First-principles data

Calculations on Ag1 Cd2 Ga1 Se4 (space group Cm) with SevenNet-0+D3(BJ) (machine-learned potential) yield a volume of 26.7 Å³/atom. With DFT (PBEsol), we obtain for Al2 C3 Ta5 (space group R-3m) a volume of 13.5 Å³/atom. With PBEsol+D3, we obtain for Al1 B3 N4 (space group Amm2) a volume of 7.0 Å³/atom. When unstrained Bi2 O6 W1 (C2/m) is measured, the volume is 14.40 Å³/atom (diffraction). With PET-OMat-S+D3(BJ) (machine-learned potential), we obtain for Bi2 O6 W1 (space group C2/m) (-3% [010] uniaxial strain) a volume of 13.9 Å³/atom. Calculations on Al2 As1 Ga3 P4 (space group R3m) with DFT (PBEsol) yield a volume of 20.7 Å³/atom. Calculations on Ge3 O12 Si1 Zn4 (space group Cm) (+3% isotropic strain within the (010) plane) with PET-OMAD-S (machine-learned potential) yield a volume of 13.9 Å³/atom. With r2SCAN meta-GGA, we obtain for CaCdPH (space group P63mc) a volume of 19.1 Å³/atom. With HISS, we obtain for C1 Cr2 Pt1 W1 (space group P4/mmm) (+1% isotropic strain within the (001) plane) (remark: doubtful) a volume of 13.2 Å³/atom. With HSE06 hybrid DFT, we obtain for Al1 Ga2 P1 Se3 (space group Cm) a volume of 23.7 Å³/atom. Calculations on Cu1 In1 Pd2 (space group P4/mmm) with DFT (PBEsol) yield a volume of 14.9 Å³/atom. Calculations on LaPdSn2 (space group Pnma) with PET-OMAD-S (machine-learned potential) yield a volume of 23.6 Å³/atom. Calculations on As1 In3 P2 (space group Immm) with mBEEF yield a volume of 21.4 Å³/atom. Measurements on Mn1 Pt1 (P4/mmm) find a volume of 14.66 Å³/atom (diffraction). Calculations on Mn1 Pt1 (space group P4/mmm) with MACE-MPA-0 (machine-learned potential) (remark: doubtful: it relaxed to a cell whose proportions differ from the given one's by over 8%) yield a volume of 15.0 Å³/atom. Experimentally, C4H12Ag2N4O8Pt (P21/c) has a volume of 10.39 Å³/atom (120 K, diffraction). Calculations on C4H12Ag2N4O8Pt (space group P21/c) with r2SCAN+D3(BJ) yield a volume of 10.0 Å³/atom. With r2SCAN meta-GGA, we obtain for Hg4 S3 Te3 Zn2 (space group P3m1) (P = 1.5 GPa) a volume of 27.6 Å³/atom. With DFT (PBEsol), we obtain for Be1 C1 N2 (space group I-42d) (-0.75% isotropic strain within the (001) plane) a volume of 9.2 Å³/atom. With r2SCAN meta-GGA, we obtain for Ba2SrScO6 (space group Fm-3m) a volume of 17.0 Å³/atom. With DFT (PBEsol), we obtain for Ag2Al5 (space group C2/m) a volume of 16.2 Å³/atom. With rev-vdW-DF2, we obtain for Sb2Ga2SSe5 (space group P-3m1) (-0.5% uniaxial strain along [11-20]) a volume of 24.0 Å³/atom. With DFT (PBEsol), we obtain for As3 Cu4 K1 (space group P4/mmm) a volume of 18.1 Å³/atom. In the lab, unstrained CH4N2S (Pnma) shows a volume of 11.27 Å³/atom (diffraction). With HSE06+D3, we obtain for thiourea (CH4N2S) (space group Pnma) (+2.4% [001] uniaxial strain) a volume of 11.0 Å³/atom. With HSE06 hybrid DFT, we obtain for Ag2 Cd1 S1 Sn1 Te3 (space group Cc) a volume of 31.6 Å³/atom. With DFT (PBEsol), we obtain for Ir3 Mn2 Zn1 (space group P4/mmm) (remark: not the ground state) a volume of 12.8 Å³/atom. With PET-MAD-S 1.6 (machine-learned potential), we obtain for Pd8TeSe (space group C2) (+2% biaxial strain in the (001) plane) a volume of 16.2 Å³/atom.